Calculated properties

Q: What does r²SCAN give for Ba$_{2}$IrO$_{4}$ in I4/mmm (+1% (110) biaxial strain, out-of-plane dimension fixed)?
A: The N(E) within ~0.2 eV of E$_{F}$ is 0.520 states/eV per atom, the strain-induced change in total energy is 2.618 meV per atom and the mean biaxial stress (tension positive) is 2.624 GPa.

Q: What does HSE06 give for V$_{4}$Mo in R$\bar{3}$m (under an applied pressure of 8 GPa)?
A: The N(E) within ~0.2 eV of E$_{F}$ is 0.956 states/eV per atom.

Q: What does HSE06 give for ScYPt$_{2}$ in Amm2?
A: The N(E) within ~0.2 eV of E$_{F}$ is 0.565 states/eV per atom and the average electron speed at the Fermi level is 4.961 10⁵ m/s.

Q: What does MS-PBEl give for CoNiGe2Si2 in R-3m?
A: The N(E) within ~0.2 eV of E$_{F}$ is 0.190 states/eV per atom.

Q: What does WC give for ZnNbCu$_{4}$ in F$\bar{4}$3m (constrained to the MgNbCu$_{4}$ lattice)?
A: The N(E) within ~0.2 eV of E$_{F}$ is 0.886 states/eV per atom.

Q: What does LAK give for Ga3AlN3As in Pm (-2.4% biaxial strain in the (001) plane)?
A: The N(E) within ~0.2 eV of E$_{F}$ is 0.045 states/eV per atom.

Task: estimate the r²SCAN result for Sc2TiN3 in P-3m1 (on the lattice of Sc2HfN3).
Answer: N(E) within ~0.2 eV of E$_{F}$ 0.255 states/eV per atom, isotropically averaged Drude plasma energy 4.089 eV, intraband plasma energy for polarisation parallel to the basal plane 4.621 eV, c-axis unscreened plasma energy 2.730 eV, orientationally averaged ρλ figure of merit 16.55 10⁻¹⁶ Ω m² and basal-plane ρλ 13.07 10⁻¹⁶ Ω m²

Task: estimate the OFR2 result for SrOsIrSe$_{6}$ in P312.
Answer: N(E) within ~0.2 eV of E$_{F}$ 0.651 states/eV per atom

Q: What does WC give for Pt$_{3}$Au$_{2}$ in P$\bar{3}$m1?
A: The N(E) within ~0.2 eV of E$_{F}$ is 1.010 states/eV per atom.

Task: estimate the r2SCAN-L result for MoCuAl in P4/nmm.
Answer: N(E) within ~0.2 eV of E$_{F}$ 0.392 states/eV per atom

Q: What does r2SCAN+SOC give for AuCd-type MoIr (-3% [001] uniaxial strain, lateral dimensions fixed)?
A: The N(E) within ~0.2 eV of E$_{F}$ is 0.624 states/eV per atom, the average electron speed at the Fermi level is 5.843 10⁵ m/s, the strain-induced change in total energy is 26.20 meV per atom and the axial stress under uniaxial loading (tensile positive) is -19.64 GPa.

Q: What does PBEsol give for Sn$_{2}$Si$_{3}$C$_{3}$ in Pm (biaxially strained by -0.5% in the (100) plane)?
A: The N(E) within ~0.2 eV of E$_{F}$ is 0.193 states/eV per atom, the strain-induced change in total energy is 0.491 meV per atom and the mean biaxial stress (tension positive) is -1.033 GPa.

Task: estimate the r²SCAN result for NbCo$_{4}$Al in F$\bar{4}$3m (-0.75% uniaxial deformation along [001]).
Answer: N(E) within ~0.2 eV of E$_{F}$ 1.167 states/eV per atom, strain-induced change in total energy 0.465 meV per atom and axial stress under uniaxial loading (tensile positive) -1.683 GPa

Q: What does PBEsol give for RhAl3 in Cmcm?
A: The N(E) within ~0.2 eV of E$_{F}$ is 0.369 states/eV per atom, the polycrystalline shear modulus in the Voigt-Reuss-Hill approximation is 62.12 GPa, the E$_{Hill}$ is 162.1 GPa, the Poisson's ratio (Voigt–Reuss–Hill average) is 0.305, the polycrystalline longitudinal elastic wave velocity v$_{l}$ is 6.467 km/s and the speed of sound (shear waves, polycrystal) is 3.428 km/s.

Q: What does r2SCAN-L give for SrMgCu$_{2}$Cd$_{2}$ in P$\bar{3}$m1?
A: The N(E) within ~0.2 eV of E$_{F}$ is 0.442 states/eV per atom.

Q: What does BEEF-vdW give for La2YNi2 in Cmmm?
A: The N(E) within ~0.2 eV of E$_{F}$ is 0.866 states/eV per atom, the isotropically averaged Drude plasma energy is 2.987 eV and the orientationally averaged ρλ figure of merit is 20.24 10⁻¹⁶ Ω m².

Task: estimate the LDA result for FeV in Pm-3m (-3% biaxial strain in the (001) plane).
Answer: N(E) within ~0.2 eV of E$_{F}$ 1.642 states/eV per atom, average electron speed at the Fermi level 2.662 10⁵ m/s and largest atomic spin magnetic moment 0.000 μB
In experiments on unstrained FeV (Pm-3m), the ordered moment is 0.9 μB (for Fe, ordered alloy, sublattice average, slight atomic disorder, neutron diffraction).

Q: What does r²SCAN give for VRuFe$_{4}$ in F$\bar{4}$3m (constrained to the TaRuFe$_{4}$ lattice) (remark: doubtful)?
A: The N(E) within ~0.2 eV of E$_{F}$ is 1.139 states/eV per atom, the DOS spin polarization near E$_{F}$ is -71.34 % and the largest atomic spin magnetic moment is 2.805 μB.

Task: estimate the HSE12 result for Ta$_{4}$NiPd$_{5}$ in Cmmm.
Answer: N(E) within ~0.2 eV of E$_{F}$ 0.430 states/eV per atom

Task: estimate the r²SCAN result for BaNiPF in P4/nmm.
Answer: N(E) within ~0.2 eV of E$_{F}$ 0.377 states/eV per atom

Q: What does optB88-vdW give for MgRuGa in Cmcm?
A: The N(E) within ~0.2 eV of E$_{F}$ is 0.443 states/eV per atom.

Task: estimate the r²SCAN result for In$_{2}$Al$_{3}$AsBi$_{4}$ in R3m.
Answer: N(E) within ~0.2 eV of E$_{F}$ 0.048 states/eV per atom

Q: What does AM05 give for AuBiTe$_{2}$ in R$\bar{3}$m?
A: The N(E) within ~0.2 eV of E$_{F}$ is 0.404 states/eV per atom and the average electron speed at the Fermi level is 8.276 10⁵ m/s.

Q: What does TASK give for Heusler TiCo$_{2}$Al (biaxially strained by +1.2% in the (001) plane) (remark: doubtful)?
A: The N(E) within ~0.2 eV of E$_{F}$ is 0.282 states/eV per atom, the average electron speed at the Fermi level is 4.866 10⁵ m/s, the DOS spin polarization near E$_{F}$ is 80.15 % and the largest atomic spin magnetic moment is 0.958 μB.
In the lab, unstrained TiCo2Al (Fm-3m) shows an ordered moment of 0.35 μB (for Co).